WC gives the (001) surface of Y6Ru5Ag (space group Immm) (21.5 Å film) a WF of 3.15 eV.
SOGGA gives Zn_Pd in Pd12W (space group Im-3) (1/24 substitution) a density of states within about 0.4 eV of the Fermi energy of 1.006 states/eV per atom.
PBEsol gives RhZnScO4 (space group Imma) a calculated maximum bandgap in the neighbourhood of the Fermi energy of 0.641 eV and a calculated HOMO-LUMO energy gap ΔE_HL of 0.641 eV.
HSE06 predicts that Cu3AsS4 (space group P-43m) has a calculated bandgap energy of 0.00 eV. In the lab, Cu3AsS4 (Pmn21) shows a band gap of 1.28 eV (powder, diffuse reflectance absorption edge).
r²SCAN+D3(BJ) gives neutral V_Se (site 3 of 3) in Pt3TeS2Se3 (space group P3m1) (calculated in a cell of 36 atoms) a density of states within about 0.4 eV of the Fermi energy of 0.267 states/eV per atom.
mBEEF predicts that Y3MnAlPS6 (space group P1) (far pair) (remark: not the ground state) has a net spin magnetic moment per cell of 8 μ_B and a maximum atom-resolved spin moment of 3.905 μ_B.
PBEsol gives a (10-10) slab of Sn4AgAuPd2 (space group P-3m1) (10.8 Å slab) a γ_surf of 0.90 J/m2.
MACE-MPA-0+D3(BJ) (machine-learned potential) predicts that a sheet of InGaSe2 (space group C2/m) (2 layers) has a cleavage energy of 0.28 J/m2.
PBEsol gives Ni4Ti2ZrSi4 (space group Immm) a formation energy per atom of -0.91 eV/atom.
r2SCAN predicts that neutral V_Sc in a sheet of BiScTe3 (calculated in a cell of 35 atoms) has a net spin magnetic moment per cell of 3 μ_B and a maximum atom-resolved spin moment of 0.481 μ_B.
HSE06 gives a (10-10) slab of CrGe (space group P6/mmm) (10.0 Å slab) a calculated bandgap energy of 0.00 eV.
AM05 gives a (1 1 0) slab of AgFeZr4 (space group P4/mcc) (9.2 Å slab) (remark: doubtful: it includes the strain energy of another functional's geometry) a γ_surf of 1.44 J/m2.